Calculated properties

In the lab, OsP2 (Pnnm) shows a volume of 14.64 Å³/atom (diffraction). At the r2SCAN level, marcasite-type OsP2 in Pnnm shows a cell volume per atom of 14.8 A^3/atom.
Experimentally, WMgO4 (P2/c) has a volume of 10.98 Å³/atom (diffraction). According to r2SCAN+D3, wolframite-type WMgO4 in P2/c, #13 has a cell volume per atom of 10.8 A^3/atom.
When MnAs (Pnma) is measured, the volume is 16.73 Å³/atom (diffraction). At the OFR2 level, alpha-MnAs in P6_3/mmc, #194 shows a cell volume per atom of 15.8 A^3/atom.
Measurements on V3LiO8 (P21/m) find a volume of 11.48 Å³/atom (diffraction). According to HSEsol, V3LiO8 in P2_1/m, #11 has a cell volume per atom of 11.0 A^3/atom.
In the lab, NbBr5 (P-1) shows a volume of 30.28 Å³/atom (215 K, diffraction). According to vdW-DF3-opt2, NbBr5 in P-1, #2 has a cell volume per atom of 30.0 A^3/atom.
Measurements on MnKF3 (Pm-3m) find a volume of 14.68 Å³/atom (240 K, diffraction). According to r2SCAN+D3, cubic MnKF3 has a cell volume per atom of 14.5 A^3/atom.
Experiment gives SnGeS3 (P21/c) a volume of 24.47 Å³/atom (diffraction). According to MS2, SnGeS3 in P2_1/c, #14 has a cell volume per atom of 25.9 A^3/atom.
In the lab, Fe2P (P-62m) shows a volume of 11.46 Å³/atom (diffraction). At the MS2 level, hexagonal Fe2P shows a cell volume per atom of 10.8 A^3/atom.
In the lab, Sn7Ru3 (Im-3m) shows a volume of 20.46 Å³/atom (293 K, diffraction). According to vdW-DF3-opt2, Sn7Ru3 in Im-3m, #229 has a cell volume per atom of 20.9 A^3/atom.
Measurements on Si (Fd-3m) find a volume of 20.02 Å³/atom (diffraction). According to BLYP, Si has a cell volume per atom of 21.2 A^3/atom.
In the lab, Mn2Ti (P63/mmc) shows a volume of 13.27 Å³/atom (diffraction). According to rev-vdW-DF2, Mn2Ti Laves phase has a cell volume per atom of 12.4 A^3/atom.
Measurements on CoF2 (P42/mnm) find a volume of 11.69 Å³/atom (diffraction). At the PBEsol level, rutile-type CoF2 shows a cell volume per atom of 11.3 A^3/atom.
Measurements on K3SbS4 (Cmc21) find a volume of 29.12 Å³/atom (diffraction). At the vdW-DF-cx level, K3SbS4 in Cmc21 shows a cell volume per atom of 28.5 A^3/atom.
In experiments on Cs5P5Se12 (P-4), the volume is 33.46 Å³/atom (292 K, diffraction). According to r2SCANh, Cs5P5Se12 in P-4, #81 has a cell volume per atom of 34.8 A^3/atom.
Measurements on Ca4GdO10B3 (Cm) find a volume of 12.49 Å³/atom (diffraction). According to PBE+D3, Ca4GdO10B3 in Cm, #8 has a cell volume per atom of 12.5 A^3/atom.
As measured, Pb7O7BBr3 (C2/c) has a volume of 21.17 Å³/atom (293 K, diffraction). According to B3LYP, Pb7O7BBr3 in C2/c, #15 (remark: it relaxed far from the starting structure) has a cell volume per atom of 24.2 A^3/atom.